hexagonal Ge2Hf3Ni3Si (space group P-62m) by PBEsol+DMFT -> max. long-lived d moment (PM state) 0.054 Bohr magnetons, instantaneous d-shell moment (maximum over sites) 1.022 Bohr magnetons, mass enhancement m*/m 1.162
orthorhombic nickel diselenide by WC -> calculated band-gap energy 0.00 eV
trigonal Ga2Ir3Ti5 (space group P3m1) by PET-OMat-S (machine-learned potential) (remark: without LO-TO splitting) -> ω_max(Γ) 283 cm-1
RbHgCO3F (space group P-6m2) by SevenNet-0 (machine-learned potential) -> formation energy per atom -1.48 eV per atom
cubic AlIrLiTa (space group F-43m) by r2SCAN -> unit cell dimension a 6.128 angstrom, ρ_calc 11.75 g/cm3, average nearest-neighbor distance ⟨d_NN⟩ 2.654 angstrom
tetragonal Ge3Nb5, external pressure of 10 GPa by r2SCAN -> volumetric change -4.592 %
tetragonal B2CRh2Y (space group I4/mmm), external pressure of 20 GPa by PBEsol+DMFT -> max. long-lived d moment (PM state) 0.038 Bohr magnetons, instantaneous d-shell moment (maximum over sites) 1.210 Bohr magnetons, mass enhancement m*/m 1.051
trigonal S3SrY2 (space group P-3m1), P3m1 configuration, 17% heteroatomic pairs by HSE06 (remark: doubtful: it includes the strain energy of another functional's geometry) -> energy difference ΔE with respect to the P-3m1 arrangement having 33% dissimilar-atom pairs 3.840 meV atom⁻¹
tetragonal dinickel boride (space group I4/mcm) by mBEEF -> average volume per atom 8.4 Å³ per atom; vs expt.: volume = 8.82 Å³/atom (diffraction)
ScWN3 (space group Pmc21) by PET-MAD-S 1.6 (machine-learned potential) -> wavenumber of the lowest-lying optical phonon at the Brillouin zone centre (negative if imaginary) 91.17 cm-1
orthorhombic distrontium cuprate (space group Immm), +1.5% equibiaxial strain in (100) by BEEF-vdW -> electronic density of states near the Fermi level (within about 0.2 eV) 0.135 states/eV per atom, elastic strain energy 4.612 meV atom⁻¹, average in-plane stress (tensile positive) 3.353 GPa
monoclinic Ag3O4Sb (space group C2/c) by HSE06 -> calculated smallest valence-to-conduction band gap at the same k-point 1.063 eV
monoclinic C5H11NO2 (space group P2_1/c), external pressure of 6 GPa by optB88-vdW (remark: doubtful) -> hole effective mass (harmonic mean over directions) 3.300 m0
trigonal Co2Ga2Se5 (space group P-3m1), external pressure of 4.5 GPa by r²SCAN+rVV10 (remark: doubtful) -> electronic density of states near the Fermi level (within about 0.2 eV) 0.189 states/eV per atom
monoclinic AgAuW16 (space group C2/m) by EAM (force field) -> shear modulus (VRH average) 132.4 GPa, VRH-averaged elastic modulus E 340.7 GPa, ν (Hill average) 0.286, longitudinal acoustic velocity (polycrystalline average) 4.894 km s⁻¹, transverse acoustic velocity v_T in polycrystalline form 2.678 km s⁻¹, elastic Debye temperature θ_D 351.2 K
tetragonal O6Ru2V (space group P-42_1m) by PBEsol -> average volume per atom 10.0 Å³ per atom
trigonal In4NP2Sb (space group P3m1), P3m1 configuration, 10% heteroatomic pairs by r2SCAN -> ρ_calc 5.446 g/cm3, average nearest-neighbor distance ⟨d_NN⟩ 2.455 angstrom, unit cell dimension a 4.130 angstrom, length of lattice vector c 27.12 angstrom
hexagonal silver ferrite (space group P6_3/mmc), 90-degree spiral spin configuration by WC -> net magnetic moment μ 0.00 μB per atom
hexagonal GaMnNi6 (space group P-6m2) by r2SCAN -> net magnetic moment μ 0.84 μB per atom
tetragonal Au2Ti (space group I4/mmm), -0.75% equibiaxial strain in (110) by r2SCAN -> average volume per atom 16.7 Å³ per atom; vs expt.: unstrained Au2Ti (I4/mmm): volume = 16.74 Å³/atom (diffraction)
triclinic C6H6N4O2 (space group P-1), external pressure of 4 GPa by LDA (remark: doubtful) -> hole effective mass (harmonic mean over directions) 4.705 m0
orthorhombic lead iron tantalate (space group Pmm2), uniaxial [001] strain of +1% by r2SCAN (remark: not the ground state) -> max. atomic spin moment m_s 4.118 Bohr magnetons; vs expt.: unstrained Pb2FeTaO6 (alloy, R3m): ordered moment = 3.08 μB (for Fe, 10 K, neutron powder diffraction)
rhombohedral FeLaO6Ru2 (space group R3) by LDA+U (remark: doubtful) -> electronic density of states near the Fermi level (within about 0.2 eV) 0.594 states/eV per atom, degree of spin polarisation around E_F 50.00 %, max. atomic spin moment m_s 3.983 Bohr magnetons
orthorhombic perovskite SRO, sheared by +0.75% between the [100] and [010] axes by TM -> calculated band-gap energy 0.00 eV; vs expt.: unstrained SrRuO3 (Pnma): band gap = 0 eV (a metal, no gap)
hexagonal PoZr (space group P6_3/mmc), +1.5% uniaxial deformation along [1-100], cell otherwise fixed by r2SCAN (remark: doubtful) -> ⟨v_F⟩ 3.463 10⁵ m/s
Cr6GaGe (space group Pm-3) by r2SCAN -> average volume per atom 11.7 Å³ per atom
NiAlSn (space group F-43m) by MACE-MPA-0 (machine-learned potential) -> shear modulus (VRH average) 48.52 GPa, VRH-averaged elastic modulus E 125.0 GPa, C11 163.0 GPa, C12 65.67 GPa, C44 48.43 GPa, ν (Hill average) 0.288
CoAg2Cu2 (space group I4/mmm) by LDA -> net magnetic moment μ 0.28 μB per atom
TaRu6Al5 (space group Cmmm) by HSE06 -> electronic density of states near the Fermi level (within about 0.4 eV) 0.457 states/eV per atom
TaW3 (space group Immm), +1.5% biaxial strain in the (100) plane by EV93 -> electronic density of states near the Fermi level (within about 0.2 eV) 0.386 states/eV per atom, ⟨v_F⟩ 7.084 10⁵ m/s
PtNi2Pb4 (space group R-3m) by SevenNet-l3i5 (machine-learned potential) -> C44 27.43 GPa, ν (Hill average) 0.378, longitudinal acoustic velocity (polycrystalline average) 2.917 km s⁻¹, transverse acoustic velocity v_T in polycrystalline form 1.294 km s⁻¹, elastic Debye temperature θ_D 154.6 K
Sr2OSe (space group P4/nmm) by HSEsol -> calculated smallest valence-to-conduction band gap at the same k-point 3.377 eV